DFT results

As measured, bulk Ta2O5 (Amm2) has a band gap of 4.0 eV (powder, diffuse reflectance). When the (010) face of tantalum pentoxide [Cmmm] (19.7 Å thick) is calculated with HSE06@PBE, the calculated E_g (direct) is 3.793 eV.

We ran r²SCAN+D3(BJ) on In2SeS [Cm] and found that its mean interlayer distance is 4.351 Å.

We ran HSE06@PBE on strontium hydride [Fm-3m] and found that its calculated VBM–CBM gap is 1.82 eV.

We ran PBE+D3(BJ) on the (10-10) surface of wurtzite CdS [P63mc] (14.6 Å film) (remark: doubtful: it includes the strain energy of another functional's geometry) and found that its surface energy per unit area is 0.49 J m⁻².

In experiments on WP2 (C2/m), the volume is 14.60 Å³/atom (diffraction). When monoclinic tungsten diphosphide is calculated with DFT (PBEsol), the average volume per atom is 14.5 A^3/atom.

We ran hybrid DFT (HSE06) on the (001) face of HZO [P21] (10.5 Å thick) and found that its calculated E_g (direct) is 3.315 eV.

We ran PBE+D3(BJ) on K_i^× in Br2 Cl3 K5 [C2/m] (periodic cell with 30 atoms) and found that its calculated max. energy gap near E_F is 4.353 eV and its calculated energy gap between occupied and unoccupied states is 0.000 eV.

We ran DFT (PBEsol) on the (010) face of orthorhombic platinum silicide [Pnma] (9.0 Å thick) (remark: doubtful: it includes the strain energy of another functional's geometry) and found that its surface energy per unit area is 1.71 J m⁻².

We ran DFT (r2SCAN) on Mg1 O8 Si1 Sn1 Zn3 [R3m] and found that its maximum zone-centre phonon frequency ω_max of the modelled cell is 783.5 cm^-1 and its ΔH_mix relative to Mg4SnSiO8 (F-43m) and Zn4SnSiO8 (F-43m) is -2.329 meV/atom.

When V substituting for Zr (site 2 of 2) in HfZr3O8 [Pmm2] (1 in 6) is calculated with DFT (r2SCAN) (remark: doubtful), the energy of substitution is 3.83 eV.

We ran DFT (LDA) on Na2 O1 S5 Ta2 [I4/mmm] and found that its average volume per atom is 19.5 A^3/atom.

When I_Te (site 2 of 3) in Bi2 Se1 Te2 [P2/m] (12.5% I substitution) is calculated with PBEsol+D3, the calculated energy gap between occupied and unoccupied states is 0.000 eV.

We ran DFT (LDA) on a nanosheet of Fe1 P1 Se3 [R-3] (1-layer slab) (remark: doubtful: it includes the strain energy of another functional's geometry) and found that its enthalpy of formation is -0.15 eV per atom.

As measured, ZrN (Fm-3m) has a work function of 3.9 eV. When the (001) face of cubic zirconium nitride (11.4 Å thick) is calculated with DFT (LDA), the vacuum work function is 2.74 eV.

When L12 TiPd3 is calculated with DFT (PBE), the mean carrier speed at the Fermi energy is 2.541 10⁵ m/s.

We ran PBE+D3(BJ) on a nanosheet of aluminum oxychloride [Pmmn] (2L) and found that its electron affinity is 2.09 eV.

We ran DFT (r2SCAN) on the (100) face of Hg3 Se1 Te2 [I-4m2] (4.5 Å thick) and found that its surface energy per unit area is 0.13 J m⁻².

We ran DFT (PBEsol) on the (11-20) surface of δ-WN [P-6m2] (8.5 Å film) and found that its surface energy per unit area is 2.02 J m⁻².

Measurements on SiO2 (amorphous) find an electron affinity of 0.9 eV (300 K, approximate). We ran PBE+D3(BJ) on the (110) face of orthorhombic tridymite (silica) [C2221] (4.4 Å thick) and found that its electron affinity is 2.69 eV.

When bulk LaCuOS (ZrCuSiAs type, P4/nmm) is measured, the band gap is 3.1 eV (direct). We ran RPBE on the (100) face of lanthanum copper oxysulfide [P4/nmm] (8.0 Å thick) and found that its calculated E_g (direct) is 1.826 eV.

We ran DFT (PBEsol) on Al_Zn (site 2 of 2) in Cd3 Mg1 S6 Zn2 [P3m1] (on 1 of 6 sublattice sites) and found that its calculated max. energy gap near E_F is 1.066 eV and its calculated energy gap between occupied and unoccupied states is 0.000 eV.

When NiCu2Al4 [R3m] is calculated with MACE-MPA-0 (machine-learned potential), the C44 is 39.19 GPa.

When the (110) face of Hf1 N2 Ti1 [P4/mmm] (8.8 Å thick) is calculated with DFT (PBE) (remark: doubtful: it includes the strain energy of another functional's geometry), the surface energy per unit area is 1.39 J m⁻².

When MnRuP2 [Pmc21] is calculated with MACE-MPA-0 (machine-learned potential), the bulk modulus B_0 is 206 GPa.